First-principles data

crystal	space group	case	method	remark	result	experimental value
(100)-oriented orthorhombic TaWMoSi6 surface	Fmm2	6.8-Å-thick slab	DFT-PBEsol	-	WF 4.3 eV	-
trigonal ordered Mg0.5Hg0.5Se	P3m1	substitutional Sb on the Se site (next to 1 Hg and 3 Mg), Sb doping level: 12.5%	DFT-r2SCAN	-	total magnetic moment per cell 0.969 μ_B; largest on-site spin moment 0.252 μ_B	-
orthorhombic ordered Ba0.5Sr0.5Hf0.5Ti0.5O3	Pmmm	-	vdW-DF-cx	doubtful: the cell and its end members may not have kept one structure	formation energy referenced to the Amm2 phases of BaSrTi2O6 and BaSrHf2O6 13.42 meV atom⁻¹	-
(11-20)-oriented trigonal Zn3SSe2 surface	P3m1	4.0-Å-thick slab	PET-OMAD-S (machine-learned potential)	-	surface energy σ 0.3 J/m^2	-
Al6As2PSb3	P31m	neutral P-on-Al antisite (next to 1 As and 3 Sb), 36-atom cell	DFT (LDA)	doubtful	total magnetic moment per cell 0.000 μ_B	-
orthorhombic HfGeSi2O8	Pmmm	-	MACE-MPA-0 (machine-learned potential)	-	θ_D from elastic constants 729.0 K	-
Lu2PBi	R-3m	(11-20) surface, 6.0 Å film	DFT-PBEsol	-	near-Fermi-level density of states (DOS, window half-width ≈ 0.2 eV) 0.563 states/eV per atom	-
CuAl2-type Zr2Fe	-	neutral Fe vacancy, 24-atom supercell	DFT-r2SCAN	-	near-Fermi-level density of states (DOS, window half-width ≈ 0.4 eV) 1.037 states/eV per atom	-
cubic ordered Zn0.25Cd0.75Se	P-43m	neutral Se vacancy, 32-atom supercell	DFT-r2SCAN	-	mean outward displacement of first-shell atoms from the defect site -0.295 Å; maximum host-atom displacement 0.647 Å	-
monoclinic TaPtAs2Br2	Pm	nanosheet, 2-layer stack	PBE+D3(BJ)	-	cleaving energy 0.5 J/m^2	-
hexagonal ordered Hf0.5Ti0.5Sb0.5P0.5	P63mc	substitutional C on the P site, on 1 of 8 sublattice sites	r2SCAN+D3(BJ)-ATM+SOC	doubtful: it includes the strain energy of another functional's geometry	substitutional energy 1.6 eV	-
trigonal SnSi2Ge3	P3m1	substitutional Ga on the Sn site, on 1 of 4 sublattice sites	DFT-PBEsol	-	near-Fermi-level density of states (DOS, window half-width ≈ 0.4 eV) 0.112 states/eV per atom	-
rhombohedral antimony triiodide	R-3	nanosheet, 2-layer stack	DFT (LDA)	-	directionally averaged hole effective mass (harmonic mean) 2.437 m0	-
tetragonal Sc2O2Se	I4/mmm	-	DFT-r2SCAN	-	unit-cell parameter a 3.609 Å; c 11.33 Å	-
(110)-oriented cubic Li2PdGa surface	F-43m	10.6-Å-thick slab	PET-MAD-S 1.6 (machine-learned potential)	-	surface energy σ 1.0 J/m^2	-
(11-20)-oriented rhombohedral ordered CdS0.5Se0.5 surface	R-3m	7.9-Å-thick slab	DFT-PBE	-	electron affinity χ 4.9 eV	-
RuIr	-	(110)-oriented film, approximately 8 Å thick, {100} in cubic notation, with nickel replacing the outermost iridium	DFT-PBEsol	-	⟨d_NN⟩ 2.508 Å; distance between the outermost atomic planes 5.414 Å; distance from a substituent to the closest unsubstituted atom of the slab 2.483 Å	-
(100)-oriented monoclinic aluminum niobate surface	-	17.5-Å-thick slab	DFT-HSE06	-	calculated E_g^dir 4.846 eV	-
(100)-oriented monoclinic ordered PbS0.8Se0.2 surface	C2/m	6.2-Å-thick slab	DFT-PBE	-	calculated band gap 0.7 eV	-
CaFe2P2	-	(101)-oriented film, approx. thickness 7 Å, Sb instead of the outermost P	DFT-r2SCAN	doubtful	WF 4.7 eV	-
GaAl2As3	P3m1	neutral Al interstitial, 36-atom cell, from the pure elements	DFT-PBE	doubtful	formation energy 2.7 eV	-
tetragonal WO3	P4/ncc	N substituting for O (next to 1 W), 4.17% N	PBE0	-	calculated energy gap between occupied and unoccupied states 0.000 eV; total magnetic moment per cell 1 μ_B; largest on-site spin moment 0.504 μ_B	-
Ga2Te5	I4/m	(100) surface, 7.9 Å film	r2SCAN+D3(BJ)	-	calculated band gap 1.5 eV	Ga2Te5 (I4/m): smallest direct gap 1.36 eV (film, optical absorption corrected for scattering)
α-cristobalite silica	P41212	substitutional Ga on the Si site, on 1 of 8 sublattice sites	WC	-	total magnetic moment per cell 1 μ_B; largest on-site spin moment 0.150 μ_B	-